Ca2V3Ag2O10 (I4/mmm); r²SCAN; net magnetic moment 0.03 μB/atom
TiSe2O6 (P2_1/c), (100) biaxial strain, ε = +1.5%; SevenNet-0 (machine-learned potential) (remark: without LO-TO splitting); highest zone-center phonon frequency 849 cm-1
GaS, 2D sheet, lattice parameters set to GaSe values; r²SCAN; ionization energy 6.28 eV
NiFe (R-3m); EAM (force field); energy relative to the C2/m structure -11.79 meV/atom
SnPtS4 (P-3m1); optB88-vdW; shear modulus (Hill average) 27.14 GPa; Young's modulus (Hill average) 67.64 GPa; elastic constant C11 155.7 GPa; elastic constant C12 43.88 GPa; elastic constant C13 22.42 GPa
α-Bi2SeO5; HSE; calculated smallest direct gap 4.037 eV
MgAg2SiS4 (I-4), (001) biaxial strain, ε = +4.5%; BLYP; volume 24.1 Å³/atom
wurtzite CdSe (P6_3mc), uniaxially strained by -1% along [0001]; GGA-PBE; volume 29.8 Å³/atom; vs expt.: unstrained CdSe (P63mc): volume 28.05 Å³/atom (diffraction)
KLaTi2O6 (I-42m), (001) biaxial strain, ε = +1.5%; HSE; calculated smallest direct gap 3.364 eV
MnZnTe2 (P-3m1); GGA-PBE; net magnetic moment 1.14 μB/atom
Ba2PCl (R-3m); PBE+D3(BJ) (remark: doubtful); mean electronic relative permittivity 5.688; long-wavelength refractive index (mean over directions) 2.385
Hf3TiN4 (R-3m); GGA-PBE; density 11.82 g/cm³; mean distance to the nearest neighbour 2.231 Å; lattice constant a 3.172 Å; lattice constant c 30.92 Å; mean distance from the Ti site to its 6 nearest neighbours 2.197 Å
BAlAsSb (R3m); GGA-PBEsol; lowest optical phonon at the zone centre (negative if imaginary) 74.77 cm⁻¹
Cd5HgSe2Te4 (P3m1); GGA-PBEsol; formation energy -0.37 eV/atom
VFeO3 (R3); GGA-PBEsol; density of states within about 0.2 eV of the Fermi level 0.969 states/eV per atom; largest spin moment on one atom 3.494 μB
LaScBr4Cl2 (Pm), uniaxially strained by -0.75% along [001]; PW91 (remark: doubtful: the cell may not be fully relaxed); calculated smallest direct gap 2.391 eV
Sn4S3Te5 (Pm); r²SCAN+D3(BJ); density 5.781 g/cm³; mean distance to the nearest neighbour 2.747 Å; lattice constant a 6.822 Å; lattice constant b 3.943 Å; lattice constant c 12.91 Å; β of the conventional cell 91.28 °
MnPtNi2 (Pmmm); GGA-PBE; longest distance from Mn to its first shell of neighbours 2.697 Å
Ru2Ge3 (I4/mmm); RPBE (remark: doubtful: it includes the strain energy of another functional's geometry); formation energy 0.01 eV/atom
TiSiN2O (Cc); MACE-MPA-0 (machine-learned potential) (remark: without LO-TO splitting); highest zone-center phonon frequency 815 cm-1
Ti3NbN4 (Cmmm); PET-OMAD-S (machine-learned potential); shear modulus (Hill average) 148.0 GPa; Young's modulus (Hill average) 374.6 GPa; Poisson's ratio (Hill average) 0.266; longitudinal speed of sound in a polycrystal 8.563 km/s; transverse speed of sound in a polycrystal 4.836 km/s; elastic Debye temperature 753.6 K
Mn2CuAuIn8 (P422), -2% uniaxial strain along [110]; GGA-PBE; volume 21.2 Å³/atom
W4SeTe7 (Pm); r²SCAN+D3(BJ); density of states within about 0.4 eV of the Fermi level 0.218 states/eV per atom
Ti2CN (P4/mmm); DFT-LDA; volume 9.4 Å³/atom
Sr2BiTaO6 (Amm2); GGA-PBEsol (remark: doubtful); lattice constant c 6.619 Å
YScGa4N6 (Cm), (100) biaxial strain, ε = +0.8%; r²SCAN; lattice constant a 5.775 Å; lattice constant b 10.20 Å; lattice constant c 5.264 Å; density 5.324 g/cm³; mean distance to the nearest neighbour 1.992 Å; shortest distance from Sc to its first shell of neighbours 2.126 Å
TaWMo3P5 (P3m1), (10-10) biaxial strain, ε = -2.4%; PET-MAD-S 1.6 (machine-learned potential); volume 14.3 Å³/atom
LaScO3 (P-3m1), on the lattice of LaYO3; GGA-PBEsol; lowest optical phonon at the zone centre (negative if imaginary) 26.76 cm⁻¹; mean electronic relative permittivity 5.050; long-wavelength refractive index (mean over directions) 2.247; birefringence (extraordinary less ordinary index) -0.055; vs expt.: LaScO3 (Pnma): refractive index 2.15 (film, ellipsometry at 400 nm)
Sn2ZnS3 (P3m1); GGA-PBE; volume 29.9 Å³/atom
W2AlC (P63/mmc); r²SCAN; density 12.81 g/cm³; mean distance to the nearest neighbour 2.289 Å; lattice constant a 2.980 Å; lattice constant c 13.71 Å; mean distance from the W site to its 3 nearest neighbours 2.128 Å
Sn3SSeTe (I4mm), (100) biaxial strain, ε = -2%; GGA-PBEsol; energy relative to the unstrained cell 4.506 meV/atom; mean in-plane stress, positive in tension -1.271 GPa
In3GaSe2S2 (P3m1), (0001) plane strained biaxially by -3.6%, remaining dimensions unchanged; PBE+D3(BJ); hole mass (harmonic mean over directions) 0.388 m_e; energy relative to the unstrained cell 24.65 meV/atom; mean in-plane stress, positive in tension -4.195 GPa